Crystal	Space group	Method	Incompressibility [GPa]	expt.
intermetallic Fe3PtPd4Ni4	Pmm2	EAM (force field)	170	-
geikielite (MgTiO3)	R-3	MACE-MPA-0 (machine-learned potential)	161	bulk modulus 161 GPa (single crystal, high-pressure single-crystal X-ray diffraction)
FeSi-type RuSi	P213	LDA	240	-
Ta	Im-3m	optB88-vdW	197	bulk modulus 196.3 GPa (bcc, polycrystal, 298 K)
GaAlN2 (gallium aluminum nitride)	P3m1	SevenNet-0 (machine-learned potential)	187	-
CsBaI3 (cesium barium iodide)	Pm-3m	PBE	11	-
WZ InP	-	revPBE+D3(BJ)	67	InP (F-43m): bulk modulus 72.47 GPa
intermetallic RhCd2	P4/mmm	PBEsol	104	-
TiMoN2 (titanium molybdenum nitride)	Pmm2	PBEsol	340	-
PbSi2N4	Imma	GFN1-xTB (tight binding)	183	-
Ag	-	revPBE	78	bulk modulus 102 GPa
Nb2O5 (niobium oxide)	Pbam	PBEsol	21	-
ZnTe (zinc telluride)	P6422	PBE	48	ZnTe (F-43m): bulk modulus 51 GPa
GaN (gallium nitride)	-	PBEsol	192	bulk modulus 188 GPa (hexagonal)
In2Ga3Sb5 (indium gallium antimonide)	R3m	PET-OMat-S (machine-learned potential)	40	-
intermetallic PtCoNi6	P4/mmm	MACE-MPA-0 (machine-learned potential)	222	-
intermetallic CoNiCu2	Cmmm	EAM (force field)	146	-
TaAl5C4Si2	P-3m1	PET-OMat-S (machine-learned potential)	126	-
Ni2ZrTiO6 (nickel zirconium titanium oxide)	R3	rigid-ion Morse (force field)	164	-
W3CP2	R32	PET-OMat-S (machine-learned potential)	266	-
Hg3S2Te	P3m1	PBEsol	51	-
Ga8P3As2Sb3	P3m1	PET-MAD-S 1.6 (machine-learned potential)	62	-
Cd3Hg3SeTe5	Cm	PET-OMat-S (machine-learned potential)	35	-
Sr2NbSnO6	P4/mmm	MACE-MPA-0 (machine-learned potential)	132	-